Crystal  Symmetry  Functional  Result
AlCuSe4Sn  I-4  r²SCAN  G-modulus 23 GPa; tensile modulus 59 GPa
Cl2Cs2K2O  I4/mmm  r2SCAN+rVV10  cell volume per atom 32.0 Å3/atom
B2 GaIr(210) surface  -  r²SCAN  specific surface energy 1.42 J m⁻²
CdHg2SSe2  Cmc2_1  DD-RSH-CAM  calculated DD-RSH-CAM band gap 0.89 eV
Na2NiSe4Ta  C2/c  r2SCAN+rVV10  highest magnetic moment on any atom 0.83 μ_B; spontaneous magnetization 0.00 T; lowest energy among non-FM spin configurations, referenced to FM -5 meV per magnetic atom
Tb3PSe2  Immm  r²SCAN  cell volume per atom 23.7 Å3/atom
Cu3Au-type Ni3Sn(111) surface  -  r²SCAN  molecular H2O adsorption energy (DFT, r2SCAN) -0.28 eV
Sc3PtSi3  Pnma  r²SCAN  formation enthalpy -1.06 eV per atom
Ca3NCl3  P21/m  HSE  calculated bandgap energy 3.76 eV
Al5Cu  P4/mmm  r²SCAN  net transport spin polarization along the majority-spin direction 0.00 %; minimum directional plasma frequency 8.82 eV; largest principal plasma frequency 10.15 eV; resistivity–mean free path product 6.8 10⁻¹⁶ Ω m²; ρλ along the best axis 6.4 10⁻¹⁶ Ω m²; ρλ figure of merit along the least favorable axis 7.8 10⁻¹⁶ Ω m²
Ti3P  Cmcm  r²SCAN  degree of elongation of the equilibrium particle shape 1.03; flatness of the equilibrium crystal shape 1.06; percentage area of the main crystallographic form in the equilibrium habit 27.4 %; area-weighted mean surface energy from the Wulff construction 2.16 J m⁻²; formation energy of a 5 nm nanoparticle -0.635 eV per atom; Wulff crystal sphericity 0.95
Al2Ca3O6  R-3m  an estimate of Ce³⁺'s light (PBEsol ΔSCF and a learned potential's force constants)  predicted Stokes shift ΔS of the Ce³⁺ activator 0.41 eV; predicted full width at half maximum of each of the two Ce³⁺ emission sub-bands at 300 K 265 meV